First-principles data

Crystal	Symmetry	Case	Functional	Debye temperature from elastic constants [K]	measured
K2Li2HfTe4	#12	-	DFT-r2SCAN	194.9	-
Mg2STe	Pmc21	-	DFT-PBEsol	229.8	-
TiIrGe	#62	-	DFT-PBEsol	363.5	Debye temperature = 399 K (polycrystal, calorimetric, T^3 term of low-temperature specific heat)
Hf2PtNiGe2	R3m	on the lattice of Ti2PtNiGe2	DFT-PBEsol	348.6	-